| formula | space group | case | functional | volume per atom [Å³ per atom] | experimental value |
|---|---|---|---|---|---|
| Eu4HfAl15 | R-3m | - | PBE+U | 20.1 | - |
| ordered CoNiSi0.5Ge1.5 | No. 6 | - | GGA-PBEsol | 12.6 | - |
| KCoF3 | No. 123 | at 4.5 GPa | GGA-PBEsol | 12.5 | KCoF3 (Pm-3m) at ambient pressure: volume = 13.49 Å³/atom (diffraction) |
| ScInSiGeO7 | P1 | - | MACE-MPA-0 (machine-learned potential) | 12.7 | - |
| ordered Sn0.5Ge0.5S | No. 123 | - | GGA-PBE | 22.9 | - |
| La2AgZnSb4 | No. 115 | - | GGA-PBE | 26.7 | - |
| ordered Ba0.5Sr0.5TiO3 | No. 225 | -1.5% (111) biaxial strain | rigid-ion Morse (force field) | 12.2 | - |
| ordered Cd0.5Hg0.5S0.5Se0.5 | No. 156 | under uniaxial strain of -0.8% in the [0001] direction | MACE-MPA-0 (machine-learned potential) | 28.6 | - |
| LiCaAlP2 | Pmmm | -0.75% biaxial strain in the (001) plane | PET-MAD-S 1.6 (machine-learned potential) | 23.6 | - |
| ordered Mg0.5Hg0.5S | No. 123 | - | GGA-PBEsol | 19.2 | - |
| TiNbMoSi6 | No. 3 | +1.2% (001) biaxial strain | GGA-PBEsol | 14.1 | - |
| BiSbTe3 | P2/m | +2% uniaxial strain along [010] | PBE+D3(BJ) | 33.1 | - |